Calculated properties

According to PET-OMAD-S (machine-learned potential), Na5Cl3I2 (C2/m) (+1% biaxial strain in the (001) plane) has an average volume per atom of 27 Å^3/atom. According to EAM (force field), hcp ruthenium (-0.8% biaxial strain in the (10-10) plane) has an average volume per atom of 13 Å^3/atom. In the lab, unstrained Ru (P63/mmc) shows a volume of 13.55 Å³/atom (diffraction). At the r²SCAN level, trigonal Mo2 W1 (P3̄m1, no. 164) (+2.4% biaxial strain in the (0001) plane) shows an average volume per atom of 16 Å^3/atom. According to PET-OMat-S (machine-learned potential), hexagonal Sn1 Ti2 (P6₃/mmc, no. 194) (at 7.5 GPa) has an average volume per atom of 17 Å^3/atom. Experimentally, Sn1 Ti2 (P63/mmc) at ambient pressure has a volume of 17.81 Å³/atom (diffraction). According to GGA-PBEsol, trigonal ordered Ge₀.₅Si₀.₅O₂ (P321, no. 150) has an average volume per atom of 17 Å^3/atom. At the MACE-MPA-0 (machine-learned potential) level, hexagonal C1 N2 Nb2 Ta1 (P6̄m2, no. 187) shows an average volume per atom of 11 Å^3/atom. At the GGA-PBEsol level, orthorhombic Au1 Bi8 Pd1 (C222, no. 21) shows an average volume per atom of 28 Å^3/atom. According to GGA-PBE, Li4AsCl (R-3m) has an average volume per atom of 20 Å^3/atom. According to MACE-MPA-0 (machine-learned potential), orthorhombic Fe1 P1 Ru1 (Amm2, no. 38) has an average volume per atom of 12 Å^3/atom. At the GFN1-xTB (tight binding) level, cubic ordered GaSb₀.₂₅As₀.₇₅ (P4̄3m, no. 215) shows an average volume per atom of 25 Å^3/atom. At the rev-vdW-DF2 level, trigonal Ge1 Sb2 Sc2 Se7 (P3̄m1, no. 164) (+1.5% biaxial strain in the (0001) plane) shows an average volume per atom of 26 Å^3/atom. According to DFT-LDA, wurtzite gallium nitride (P6₃mc, no. 186) has an average volume per atom of 11 Å^3/atom. In experiments on it, the volume is 11.52 Å³/atom (diffraction). At the MACE-MPA-0+D3(BJ) (machine-learned potential) level, rhombohedral Al1 Cd1 In1 O4 (R3m, no. 160) (-1.6% biaxial strain in the (11-20) plane) shows an average volume per atom of 12 Å^3/atom. According to PET-OMAD-S (machine-learned potential), rhombohedral ordered In₀.₂Ga₀.₈P₀.₆As₀.₄ (R3m, no. 160) (+2% uniaxial strain along [0001]) has an average volume per atom of 22 Å^3/atom. At the DFT-LDA level, orthorhombic Co1 Mn2 Ni1 P2 (Pmn2₁, no. 31) shows an average volume per atom of 11 Å^3/atom. At the r²SCAN level, rhombohedral ordered Cd₀.₅Hg₀.₅Se (R3m, no. 160) (-2% biaxial strain in the (0001) plane) shows an average volume per atom of 29 Å^3/atom. According to MACE-MPA-0 (machine-learned potential), trigonal Br2 Ca1 H12 O6 (P321, no. 150) (+1% uniaxial strain along [0001]) has an average volume per atom of 11 Å^3/atom. In experiments on unstrained Br2 Ca1 H12 O6 (P321), the volume is 11.04 Å³/atom (diffraction). At the PET-MAD-S 1.6 (machine-learned potential) level, orthorhombic ordered InP₀.₂₅As₀.₇₅ (Pmm2, no. 25) (+2.4% biaxial strain in the (001) plane) shows an average volume per atom of 28 Å^3/atom. According to DFT-LDA, hexagonal TaP (tantalum phosphide) (P6̄m2, no. 187) (at 2.5 GPa) has an average volume per atom of 15 Å^3/atom. At the GGA-PBEsol level, CuAu-ordered In₀.₅Ga₀.₅P (P4̄m2, no. 115) shows an average volume per atom of 23 Å^3/atom. At the GGA-PBE level, orthorhombic Cu1 Mg1 P1 (Pnma, no. 62) shows an average volume per atom of 15 Å^3/atom. At the PET-OMAD-S (machine-learned potential) level, Ta3Al2C3Si2 (R3m) shows an average volume per atom of 13 Å^3/atom. At the PET-OMat-S (machine-learned potential) level, beta′-AgZn (Pm-3m) (+1% uniaxial strain along [111]) shows an average volume per atom of 16 Å^3/atom. When unstrained AgZn (Pm-3m) is measured, the volume is 15.72 Å³/atom (diffraction). According to PET-MAD-S 1.6 (machine-learned potential), hexagonal NiSe (P63/mmc) (+1% biaxial strain in the (11-20) plane) has an average volume per atom of 15 Å^3/atom. In the lab, unstrained NiSe (P63/mmc) shows a volume of 15.51 Å³/atom (diffraction). According to PET-OMat-S (machine-learned potential), orthorhombic As3 Fe2 Mn3 Ru1 (Amm2, no. 38) (+0.8% uniaxial strain along [100]) has an average volume per atom of 14 Å^3/atom. According to GGA-PBE, trigonal Ba2 O3 Sr1 (P3̄m1, no. 164) (at 2 GPa) has an average volume per atom of 20 Å^3/atom. According to GGA-PBE, orthorhombic SnSb (tin antimonide) (Pmna, no. 53) (-1% biaxial strain in the (001) plane) has an average volume per atom of 29 Å^3/atom. In the lab, unstrained SnSb (Fm-3m) shows a volume of 28.79 Å³/atom (diffraction). According to GGA-PBEsol, trigonal In3 Ni2 (P3̄m1, no. 164) (+2% biaxial strain in the (0001) plane) has an average volume per atom of 18 Å^3/atom. In the lab, unstrained In3 Ni2 (P-3m1) shows a volume of 17.65 Å³/atom (diffraction). At the GGA-PBEsol level, orthorhombic As1 C1 Cs1 Lu1 Sc1 (Pmm2, no. 25) shows an average volume per atom of 30 Å^3/atom. At the rev-vdW-DF2 level, orthorhombic Bi1 Nb1 O6 Pb2 (Pmm2, no. 25) (at 2 GPa) shows an average volume per atom of 16 Å^3/atom. According to GGA-PBEsol, NiAuSn8 (C222) (+1.2% biaxial strain in the (100) plane) has an average volume per atom of 24 Å^3/atom. According to r²SCAN, monoclinic Ge3 Pd1 Pt3 Si1 (Pm, no. 6) (-1.5% biaxial strain in the (001) plane) has an average volume per atom of 16 Å^3/atom.